DFT results

According to rVV10, ScSb$_3$STe$_5$ (Pm) has a V/N of 32.0 A^3/atom. According to r2SCAN+SOC, BaAu2GeTe4 (I222) has a V/N of 34.1 A^3/atom. At the r²SCAN level, the barium rhodium germanide BaRh$_2$Ge$_2$ (I4/mmm) shows a V/N of 21.6 A^3/atom. According to GGA-PBEsol, CuSc2O (R3m) (-1.5% biaxial strain in the (0001) plane) has a V/N of 13.9 A^3/atom. At the HSE level, SrNiRuSiGe (C2221) shows a V/N of 17.8 A^3/atom. According to PET-OMat-S (machine-learned potential), Heusler AlCo$_2$V has a V/N of 11.9 A^3/atom. According to r²SCAN, CsOsF6 (R-3m) has a V/N of 18.6 A^3/atom. At the PET-MAD-S 1.6 (machine-learned potential) level, the scandium zirconium nitride ScZrN (P$\bar{6}$m2) (-0.75% (11$\bar{2}$0) biaxial strain) shows a V/N of 15.6 A^3/atom. According to r²SCAN, Be2CdSSe2 (Cmc21) has a V/N of 19.4 A^3/atom. At the HSE level, AuBe5-type ZrNi5 (F-43m) shows a V/N of 12.4 A^3/atom. According to r²SCAN, the tantalum zinc gallium silicide TaZnGaSi (I$\bar{4}$m2) has a V/N of 14.9 A^3/atom. At the SG4 level, Cl<sub>6</sub>Li<sub>2</sub>RbY (R-3, rhombohedral) (at 2 gigapascals) shows a V/N of 26.0 A^3/atom. At the SOGGA level, MnAlO3 (R-3) (remark: not the ground state) shows a V/N of 9.3 A^3/atom. At the HSE level, LaCu4In (F-43m) (-2% biaxial strain in the (001) plane) shows a V/N of 16.8 A^3/atom. According to DFT-LDA, H$_4$NF-III has a V/N of 5.3 A^3/atom. In the lab, H4NF (P63mc) shows a volume of 10.17 Å³/atom (diffraction). At the r²SCAN level, In$_2$CS (I$\bar{4}$2d) shows a V/N of 20.7 A^3/atom. According to r²SCAN, ordered Hg$_{0.8}$Zn$_{0.2}$Se (R3m) has a V/N of 28.1 A^3/atom. At the optB86b-vdW level, the lanthanum palladium gallium silicide LaPdGa$_2$Si (Imm2) shows a V/N of 18.9 A^3/atom. At the optB88-vdW level, PtSn$_2$S$_3$Te$_3$ (P3m1) shows a V/N of 26.6 A^3/atom. According to OFR2, intermetallic CaYIr$_4$ (F$\bar{4}$3m) (+2% (001) biaxial strain) has a V/N of 17.9 A^3/atom. According to mBEEF, ordered In$_{0.25}$Al$_{0.75}$Sb (P$\bar{4}$3m) (at 3 GPa) has a V/N of 29.2 A^3/atom. According to HSE, TlLi$_2$AsI$_6$ (R$\bar{3}$) has a V/N of 38.3 A^3/atom. At the GGA-PBEsol level, intermetallic Zr$_2$TiSn (P4/mmm) shows a V/N of 20.1 A^3/atom. At the PET-MAD-S 1.6 (machine-learned potential) level, HfAsSb (P4/nmm) shows a V/N of 22.0 A^3/atom. At the GGA-PBEsol level, rhombohedral Bi (R-3m) (+1.6% biaxial strain in the (11-20) plane) shows a V/N of 35.1 A^3/atom. In the lab, unstrained Bi (R-3m) shows a volume of 35.39 Å³/atom (diffraction). At the r2SCAN+D3(BJ) level, Hf2SnSTeSe4 (P1) (remark: doubtful: it relaxed to a cell whose proportions differ from the given one's by over 8%) shows a V/N of 26.8 A^3/atom. According to HSE, the manganese tungsten silicide Mn$_3$W$_3$Si$_2$ (R32) has a V/N of 12.7 A^3/atom. According to GGA-PBEsol, PtSeO$_4$ (I$\bar{4}$) has a V/N of 13.6 A^3/atom. According to HSE, intermetallic CoIn (Pm$\bar{3}$m) (remark: doubtful) has a V/N of 17.2 A^3/atom. According to r²SCAN, GaIn$_2$N$_2$As (P3m1) has a V/N of 17.8 A^3/atom. According to GGA-PBEsol, the barium iridium hydride Ba$_2$IrH$_5$ (I4mm) has a V/N of 15.7 A^3/atom. At the rVV10 level, the lithium hafnium chloride Li$_2$HfCl$_6$ (R$\bar{3}$) shows a V/N of 22.3 A^3/atom.